First-principles data

At the r2SCAN+rVV10 level, K2H2C(OH)2 [P-1] shows a bulk modulus K of 20 GPa.
According to r²SCAN, Pd2CsGeAs [P21/m] has a shear modulus of elasticity of 13 GPa and an E-modulus of 35 GPa.
According to HSE06, Ga2Al5IrO12 (gallium aluminum iridium oxide) [P-1] has a calculated minimum direct energy gap of 3.49 eV, a calculated band gap including spin-orbit coupling of 3.32 eV and an energy relative to competing phases of 43 meV per atom.
At the GGA-PBEsol level, fergusonite YNbO4 [C2/c] shows a shear modulus of elasticity of 67 GPa and an E-modulus of 176 GPa.
At the r²SCAN level, MgFe17Zn8 [P4/m] shows a shear modulus of elasticity of 49 GPa and an E-modulus of 131 GPa.
At the HSE06 level, Tl2TiO3 (thallium titanium oxide) [P21/m] shows a calculated VBM–CBM gap of 2.18 eV.
At the r2SCAN+U level, Ba4La8Fe8O29 (barium lanthanum iron oxide) [P2] (remark: the magnetic order is undecided) shows a maximum local magnetic moment of 3.88 μB, a magnetisation μ0M of 0.04 T and an E(lowest non-FM order) − E(FM) of -94 meV per magnetic atom.
According to HSEsol, ZnBa2O2Te [P4/mmm] has a formation energy from the elements of -2.07 eV/atom.
According to r²SCAN, GdSn22NbO48 (gadolinium tin niobium oxide) [Cmm2] (remark: the magnetic order is undecided) has a maximum local magnetic moment of 6.81 μB, a magnetisation μ0M of 0.09 T and an E(lowest non-FM order) − E(FM) of 0.0 meV per magnetic atom.
At the r2SCAN+rVV10 level, TlGa2B3O9 [P-3c1] shows a conduction-band effective mass of 0.69 mₑ.
At the r2SCAN+rVV10 level, CdPtO4H2 (100) [C2/m] shows a surface energy σ of 0.54 J/m².
According to r2SCAN+U, β-manganese pyrovanadate [C2/m] has a maximum local magnetic moment of 4.14 μB, a magnetisation μ0M of 0.83 T and an E(lowest non-FM order) − E(FM) of 1 meV per magnetic atom. When Mn2V2O7 (alpha, triclinic, P-1) is measured, the ordered moment is 5.19 μB (single crystal, for Mn, 4 K, single-crystal neutron diffraction refinement).
According to r²SCAN, double perovskite IrMgLa2O6 has a bulk modulus K of 159 GPa.
At the the study of adsorption in HSE06+D4 (starting from r2SCAN's structures) level, intermetallic VRhGa2 (001) [P4/nmm] shows a ΔE_ads of H (HSE06-D4) of -0.43 eV.
At the r2SCAN+rVV10 level, Mg2CdO3 (magnesium cadmium oxide) [C2/m] shows a ρ of 5.48 g cm⁻³, an energy relative to competing phases of 73 meV per atom and a crystal binding energy relative to isolated atoms of 4.63 eV/atom.
At the r²SCAN level, intermetallic MoPd [P4/nmm] (spin polarisation off) shows a volume of 15.1 A^3/atom.
According to the study of adsorption in HSE06 (starting from r2SCAN+rVV10's structures), the (10-1) surface plane of rhenium trichloride (ReCl3) [P21/m] (slab: large) has an E_ads of CO (HSE06) of -0.23 eV.
According to r²SCAN, the (10-17) surface of KZn4P3 [R-3m] has a surface energy σ of 0.52 J/m².
At the RPBE level, intermetallic La2Ir2Al (11-1) [C2/c] (remark: on (11−1), nearest to Ir and La) shows an activation barrier Ea for dissociating gaseous N2 on the surface, calculated with the RPBE functional of 0.43 eV, a dissociation barrier of adsorbed N2 (RPBE) of 1.13 eV and a RPBE transition-state energy for N2 dissociation of 0.43 eV.
At the r2SCAN+rVV10 level, Al2Si7C7N2 [P3m1] shows a volume of 10.3 A^3/atom.
According to r2SCAN+rVV10, ordered Mg0.5Cd0.5SiAs2 [I-4] has a shear modulus of elasticity of 33 GPa and an E-modulus of 85 GPa.
According to HSE06, GaSi3Sb [Cc] has a calculated minimum direct energy gap of 1.60 eV.
At the derived from a search for surface states (r2SCAN) level, SrSi4O9 [C2] shows a semilocal Eg(surface)/Eg(bulk) of 95 %.
At the r2SCAN+rVV10 level, Nb3F7 (niobium fluoride) [I4/mmm] shows a shear modulus of elasticity of 24 GPa and an E-modulus of 59 GPa.
According to r²SCAN, InTa4Zr2C4Sb [P3m1] has a magnetic moment of 0.00 μB per atom.
According to r²SCAN, intermetallic Ti2Au [I4/mmm] has a volume of 17.0 A^3/atom.
According to r²SCAN, Hf2Ta2C3 (hafnium tantalum carbide) [C2/m] has a ρ of 13.48 g cm⁻³, an energy relative to competing phases of 39 meV per atom, a crystal binding energy relative to isolated atoms of 8.24 eV/atom and a DOS(EF) of 0.28 per eV per atom.
At the DD-r2SCANH level, Si7B5C7 [Cm] shows a DD-r2SCANH minimum direct gap minus fundamental gap of 0.11 eV.
According to GGA-PBEsol, intermetallic Cr3Ir2Au2 [I4/mmm] has a formation energy from the elements of -0.04 eV/atom.
According to r²SCAN, ScYOSe2 [Pnma] has a shear modulus of elasticity of 43 GPa and an E-modulus of 109 GPa.
According to r2SCAN+U+rVV10, the (001) surface plane of NaNi2AlO6 (sodium nickel aluminum oxide) [Cmcm] (spin polarisation off) has a valence band maximum below the vacuum level of 5.04 eV.
At the r²SCAN level, intermetallic HfGa2Al (221) [P4/mmm] shows a vacuum work function of 4.21 eV.